DFT results

[LDA (VWN)] CrOCl (P2/c): net moment = 0.0 μB/atom
[optB86b-vdW] BaSrFeBiO6 (F-43m, cubic), at 8 GPa (remark: not the ground state): net moment = 0.3 μB/atom
[PW91] Mo4FeCoB4 (P4/m, tetragonal), +1% biaxial strain in the (110) plane: net moment = 0.2 μB/atom
[DFT (r2SCAN)] AgCoHfF7 (Cmcm): net moment = 0.3 μB/atom
[HSE03] calcite-type FeBO3 (R-3c, rhombohedral), spins alternating (0001) planes: net moment = 0.0 μB/atom
[DFT (r2SCAN)] BaSrMnSnO6 (P3m1, trigonal): net moment = 0.3 μB/atom
[DFT-PBE] Mn3AlC (Pm-3m, cubic), spins ferromagnetic: net moment = 0.8 μB/atom; vs experiment: Mn3AlC (Pm-3m): saturation moment per atom = 0.726 μB (powder, 77 K, Faraday balance)
[rev-vdW-DF2] VMoSe2Te2 (P3m1, trigonal), on the lattice of WMoSe2Te2: net moment = 0.1 μB/atom
[rev-vdW-DF2] T-phase BiFeO3, -1.5% biaxial strain in the (001) plane: net moment = 0.0 μB/atom; vs experiment: BiFeO3 (perovskite): saturation moment per atom = 0.01 μB (in a saturating field, 5 K, weak ferromagnetism of canted antiferromagnet, epitaxial film, SQUID magnetometry)
[DFT-PBEsol] Ru3Co (Imm2, orthorhombic), -1.5% uniaxial strain along [010]: net moment = 0.2 μB/atom
[LAK] L10 NiFe: net moment = 1.8 μB/atom; vs experiment: Fe0.5Ni0.5 (alloy, Fm-3m): saturation moment per atom = 1.56 μB (single crystal, 300 K, disordered, volume magnetization)
[revPBE] FeCoF4 (Cmmm, orthorhombic): net moment = 0.2 μB/atom
[rev-vdW-DF2] Bi2RuFeO6 (Pmm2, orthorhombic), -0.5% biaxial strain in the (100) plane (remark: doubtful): net moment = 0.3 μB/atom
[DFT (r2SCAN)] RbV2F7 (Cmmm, orthorhombic): net moment = 0.0 μB/atom
[hybrid DFT (HSE06)] TlKMnF4 (I4mm, tetragonal): net moment = 0.7 μB/atom
[DFT-PBE] SmB5P (P4mm), +3.6% uniaxial strain along [001], other dimensions held: net moment = 0.8 μB/atom